| Compound | Space group | Case | Theory | Volume [Å³/atom] | experiment |
|---|---|---|---|---|---|
| Ca2TiF6 | #164 | - | r2SCAN meta-GGA | 12.7 | - |
| BaFe2TiO6 | #160 | - | r2SCAN+U | 11.8 | - |
| Ni2ZrO5 | P1 | - | r2SCAN+U | 10.6 | - |
| Cs4Ag2VPS8 | #22 | - | HSE06 hybrid DFT | 33.0 | - |
| Be15SiB2C6 | #59 | - | r2SCAN meta-GGA | 7.2 | - |
| LiMn2FeO4 | #40 | - | r2SCAN+U | 12.1 | - |
| LaCuSiTe4 | #2 | ISPIN = 1 | r2SCAN+rVV10 | 31.3 | - |
| Cr5Ge | R-3m | - | r2SCAN meta-GGA | 14.8 | - |
| LiSi3N4 | Cmc21 | - | r2SCAN meta-GGA | 10.5 | - |
| ZrSi2S6 | #14 | - | r2SCAN+D4 | 23.3 | - |
| WSi2O7 | #5 | - | r2SCAN+rVV10 | 12.7 | - |
| Er2O2(SeO4) | #142 | - | r2SCAN+rVV10 | 12.1 | - |
| Cu2HfO3 | #14 | - | r2SCAN meta-GGA | 12.9 | - |
| SbF3 | #160 | - | r2SCAN+rVV10 | 15.8 | SbF3 (Ama2): volume = 16.76 Å³/atom (diffraction) |
| TiTaO3 | #59 | - | r2SCAN+U | 11.5 | - |
| TaCO4 | #65 | - | r2SCAN+rVV10 | 15.5 | - |
| NaLa2Ta3O11 | #201 | - | r2SCAN meta-GGA | 13.1 | - |
| In23C40F37 | #1 | - | r2SCAN+rVV10 | 14.6 | - |
| BaPb2 | P-3m1 | - | r2SCAN+rVV10 | 37.1 | - |
| FeHgSn2 | #187 | - | r2SCAN meta-GGA | 22.4 | - |
| Au2Ga2SiO4 | #1 | - | r2SCAN meta-GGA | 14.2 | - |
| BaBe2P2 | #139 | - | r2SCAN meta-GGA | 18.1 | - |
| WMo3N6 | P6322 | - | r2SCAN meta-GGA | 11.0 | - |
| Cd3Cr9S16 | Cmc21 | - | r2SCAN meta-GGA | 19.0 | - |
| BaYZr2O5N | #1 | - | r2SCAN meta-GGA | 14.3 | - |
| La5Cu4GaAl15 | #79 | - | r2SCAN meta-GGA | 19.8 | - |
| Mn2IrSi | I-4m2 | - | r2SCAN meta-GGA | 13.2 | - |
| BaGeSi | Pnma | - | r2SCAN meta-GGA | 30.2 | - |
| PdRu2O4 | #1 | - | r2SCAN meta-GGA | 11.9 | - |
| Ag2Mg2SiO5 | #5 | - | r2SCAN meta-GGA | 12.7 | - |
| Zn2BeWN4 | #82 | - | r2SCAN meta-GGA | 10.9 | - |
| V6CSb2Te2 | #166 | - | DFT (PBEsol) | 16.5 | - |